Computed values

PBE0 predicts that face-centered cubic Ag has a volume of 17.7 Å^3/atom. As measured, it has a volume of 16.87 Å³/atom (diffraction).
revPBE predicts that NaAlGe (P4/nmm) has a longitudinal sound speed cl of 4.44 km/s, a speed of sound (shear) of 2.53 km/s and a Debye temperature TD of 297 K.
PET-MAD (a learned potential that was trained on r2SCAN), at its own relaxed structure and not DFT's gives wolframite-type MgWO4 an E_form of -2.66 eV atom⁻¹. In the lab, it shows a formation enthalpy of -345.2 kcal/mol, or -2.495 eV/atom (298 K).
r2SCAN, harmonic gives alpha-KLuW2O8 a highest zone-centre mode frequency (LO/TO splitting included) of 944 cm-1.
CAM-B3LYP gives DyNiSb (F-43m) (on the r2SCAN structure) (remark: 4f levels left out) a theoretical Eg (direct) of 3.59 eV.
revPBE+D3 gives Zn3P2S8 (P-4n2) a unit cell dimension a of 7.612 Å and a c of 9.062 Å. As measured, it has a = 7.823, c = 9.053 Å (diffraction).
PBE0 predicts that hexagonal CrH has an orientation-averaged shear modulus G of 72.9 GPa, a tensile modulus (isotropic) of 174 GPa, an isotropic Poisson's ratio of 0.196, a single-crystal elastic constant C11 of 213 GPa, a single-crystal elastic constant C12 of 52.0 GPa and a single-crystal elastic constant C13 of 42.9 GPa.
DFT-PBEsol gives CaB3O3(OH)5·4H2O (P21/c) a single-crystal elastic constant C33 of 65.2 GPa, a single-crystal elastic constant C44 of 23.9 GPa and a single-crystal elastic constant C66 of 19.6 GPa.
BLYP, Reuss's bound, as under hydrostatic pressure predicts that reedmergnerite (NaSi3BO8) has a compression modulus of 61 GPa. As measured, it has a bulk modulus of 68.7 GPa (triclinic feldspar, B ordered in T1o, high-pressure powder X-ray diffraction).
rVV10 predicts that PtTe (R-3m) has a volume of 24.6 Å^3/atom. When it is measured, the volume is 22.65 Å³/atom (diffraction).
PBE0 predicts that monoclinic La2Ti2O7 (geometry: r2SCAN) has a theoretical energy gap of 5.24 eV. Experiment gives it a band gap of 3.8 eV (monoclinic perovskite).
DFT-HSE06 predicts that spinel Sn3N4 (Fd-3m) has a theoretical Eg (direct) of 1.79 eV. Measurements on Sn3N4 (Fd-3m) find a band gap of 1.55 eV (γ, spinel).